First-principles data

## Mo, +3% shear strain between [001] and [110]
r2SCAN results
ρ(300 K): 5.4 μΩ cm
experimental value: unstrained Mo (Im-3m): resistivity = 5.2 μΩ cm (bulk)

## L10 AuPd
r2SCAN results
ρ(300 K): 2.7 μΩ cm
experimental value: AuPd (alloy, Fm-3m): resistivity = 23.53 μΩ cm (293 K, recommended value from a critical evaluation of measurements)

## rock-salt LuS [Fm-3m], +1.5% biaxial strain in the (001) plane, other dimensions held
PBEsol results
ρ(300 K): 24.7 μΩ cm

## Cu
r2SCAN results
ρ(300 K): 1.7 μΩ cm
experimental value: resistivity = 1.72 μΩ cm (OFHC copper)

## CaF2-type Ga₂Pt
PBEsol results
ρ(300 K): 11.1 μΩ cm
experimental value: resistivity = 19.05 μΩ cm (single crystal, 293 K, four-probe)

## ScH₂ [Fm-3m], on the lattice of TiH2
r2SCAN results
ρ(300 K): 8.4 μΩ cm

## gamma-MoC
r2SCAN results
ρ(300 K): 8.5 μΩ cm
experimental value: MoC (hexagonal): resistivity = 50 μΩ cm

## AuGa2 [Fm-3m], -1.5% biaxial strain in the (001) plane
PBEsol results
ρ(300 K): 9.4 μΩ cm
experimental value: unstrained AuGa2 (Fm-3m): resistivity = 13 μΩ cm (295 K, quoted from Jan et al.)

## silver subfluoride (Ag₂F), +2% uniaxial strain along [1-100]
PBEsol results
ρ(300 K): 14.9 μΩ cm
experimental value: unstrained Ag2F (P-3m1): resistivity = 90.9 μΩ cm (in the basal plane, 295 K, conductivity, along metallic layers)

## Rh₂YSi₂ [I4/mmm]
PBEsol results
ρ(300 K): 17.3 μΩ cm

## Pt2Al3 [P-3m1], -1.5% biaxial strain in the (0001) plane
PBEsol results
ρ(300 K): 6.0 μΩ cm

## β1-Ni₃Si, +1.6% uniaxial strain along [111]
PBEsol results
remark: doubtful
ρ(300 K): 38.2 μΩ cm
experimental value: unstrained Ni3Si (Pm-3m): resistivity = 90 μΩ cm (295 K, upper end of the range 80–90 quoted in a review's table)

## OsO2 [P42/mnm]
PBEsol results
ρ(300 K): 30.6 μΩ cm
experimental value: resistivity = 15 μΩ cm (295 K)

## WNbCN [P3m1]
PBEsol results
remark: doubtful
ρ(300 K): 22.9 μΩ cm

## VTa₂CN₂ [Amm2]
PBEsol results
ρ(300 K): 22.1 μΩ cm

## TaTiN [P3m1], on the lattice of TiWN
r2SCAN results
ρ(300 K): 16.1 μΩ cm

## LaZn [Pm-3m], on the lattice of MgLa
r2SCAN results
ρ(300 K): 104.9 μΩ cm

## NiAs-type SnPt, -2.4% biaxial strain in the (0001) plane
PBEsol results
ρ(300 K): 8.1 μΩ cm

## VTiC₂ [P4/mmm]
PBEsol results
ρ(300 K): 27.7 μΩ cm

## gamma-ZrH, +0.75% shear strain between [001] and [100]
PBEsol results
ρ(300 K): 25.9 μΩ cm

## Rh₃LaB₂ [P6/mmm]
r2SCAN results
ρ(300 K): 34.1 μΩ cm

## δ-SnAu
PBEsol results
ρ(300 K): 11.0 μΩ cm
experimental value: resistivity = 11.1 μΩ cm (298 K)

## hexagonal close-packed Lu, +1% biaxial strain in the (0001) plane
PBEsol results
ρ(300 K): 37.2 μΩ cm
experimental value: unstrained Lu (hexagonal, P63/mmc): resistivity = 58.2 μΩ cm (290 to 300 K)

## PtPdGe [I-4m2]
PBEsol results
ρ(300 K): 6.1 μΩ cm